Simulation summary

compound & space group & measured & theory & volume [Å³ per atom] \\
\hline
ZnNiTi(PO$_4$)$_3$ & R3c, No. 161 & - & r2SCAN+U & 11.9 \\
lanthanum magnesium titanate (La$_2$MgTiO$_6$) & C2/m, No. 12 & La2MgTiO6 (P21/c): volume = 12.10 Å³/atom (diffraction) & DFT (r2SCAN) & 12.2 \\
Mg6Cu16Si7-type Hf$_6$Ni$_{16}$Ge$_7$ & - & - & DFT (r2SCAN) & 13.1 \\
triclinic C₄H₁₀DyN₃O₁₂ & P1̄, No. 2 & volume = 9.94 Å³/atom (296 K, diffraction) & r2SCAN+rVV10 & 9.4 \\